Calculated properties

## trigonal Cd2CaAs2 [P-3m1, no. 164], +3% biaxial strain in (0001), no Poisson relaxation
MACE-MPA-0 (machine-learned potential) results
frequency of the lowest Γ-point optical mode (negative values denote imaginary frequencies): 55.58 1/cm

## trigonal NiCo2Mo2Si4 [P3m1, no. 156], +3% biaxial strain in (0001), no Poisson relaxation
DFT (PBE) results
remark: doubtful: the k-mesh, or the interpolation on it, may be too coarse
DOS near EF (about ±0.2 eV): 0.635 states/eV per atom

## HgGeSe2 [Pmn21], +1.2% biaxial strain in the (001) plane
DFT (PBE) results
remark: doubtful: it relaxed to a cell whose proportions differ from the given one's by over 8%
theoretical bandgap: 0.53 eV

## orthorhombic Cu2Co3Ru [Pmmm, no. 47]
MS2 results
net magnetization: 0.98 μB per atom

## rhombohedral Al3GaInN5 [R3m, no. 160], (0001) plane strained biaxially by +2%
DFT (r2SCAN) results
electron effective mass: 0.22 m_0

## ReSeTe, sheet
DFT-LDA results
remark: doubtful
vacuum work function: 4.20 eV

## tetragonal TiHfSr2O6 [I4/m, no. 87], (001) plane strained biaxially by -0.5%
DFT (PBEsol) results
strain energy Es: 0.694 meV per atom
mean in-plane stress (negative in compression): -1.542 GPa

## Au2CuIn3Sn6 [P3m1], +1.6% biaxial strain in the (0001) plane
DFT (PBEsol) results
lattice strain Δd/d0 of the (0001) planes: -1.359 %

## B4As3Sb [Cm]
DFT (PBEsol) results
frequency of the lowest Γ-point optical mode (negative values denote imaginary frequencies): 114.3 1/cm

## rhombohedral LiAsSe2 [R-3m, no. 166]
PBEsol+D3(BJ) results
formation enthalpy: -0.57 eV/atom

## GeC [P3m1]
HSEsol results
theoretical bandgap: 2.85 eV

## orthorhombic AgNi [Cmmm, no. 65]
DFT (PBEsol) results
net magnetization: 0.11 μB per atom

## A15 Nb3Ge, (110) plane strained biaxially by +2%
PET-OMat-S (machine-learned potential) results
atomic volume: 17.6 Å³/atom
lab value: unstrained Nb3Ge (Pm-3n): volume = 17.25 Å³/atom (diffraction)

## ZrSe2 [P42/nmc]
DFT (PBE) results
atomic volume: 24.4 Å³/atom

## orthorhombic Ti2HfPb3O9 [Cmmm, no. 65], under 3 GPa
DFT (r2SCAN) results
theoretical bandgap: 2.44 eV

## tetragonal Ga4P3As [P-4m2, no. 115]
DFT (PBE) results
atomic volume: 21.5 Å³/atom

## MoSTe, sheet, +1.5% in-plane biaxial strain
DFT (PBEsol) results
frequency of the lowest Γ-point optical mode (negative values denote imaginary frequencies): 161.6 1/cm

## orthorhombic NbTa2Si6 [C222, no. 21]
DFT (PBE) results
formation enthalpy: -0.50 eV/atom

## beta-MoB [Cmcm, no. 63], under 5 GPa
DFT (r2SCAN) results
a-axis length: 3.133 Å
b lattice parameter: 8.464 Å
lattice parameter c: 3.070 Å
density ρ: 8.711 g/cc
mean nearest-neighbor separation: 2.073 Å
shortest center-to-vertex distance in the B coordination polyhedron: 1.838 Å
lab value: MoB (Cmcm): a = 3.142, b = 8.496, c = 3.072 Å (on the paper's own axes); MoB (β, Cmcm) at ambient pressure: density = 8.4 g/cm³

## MgZn3O4 [Amm2]
DFT (PBE) results
ΔE vs. I-42m order: 0.874 meV per atom

## tetragonal CdHgSTe [P-4m2, no. 115]
DFT (r2SCAN) results
Voigt–Reuss–Hill shear modulus: 11.94 GPa
Young's modulus (Voigt–Reuss–Hill average): 33.09 GPa
elastic modulus C11: 74.95 GPa
elastic modulus C12: 28.82 GPa
elastic modulus C13: 42.19 GPa

## Cs2PbSnBr5Cl [Amm2]
DFT (PBEsol) results
formation enthalpy: -1.40 eV/atom

## GaAl2PAs2 [P3m1]
DFT-LDA results
theoretical bandgap: 1.11 eV

## YSc2N3 [P-3m1], -2.4% biaxial strain in the (0001) plane
MACE-MPA-0+D3(BJ) (machine-learned potential) results
strain energy Es: 19.70 meV per atom
mean in-plane stress (negative in compression): -11.11 GPa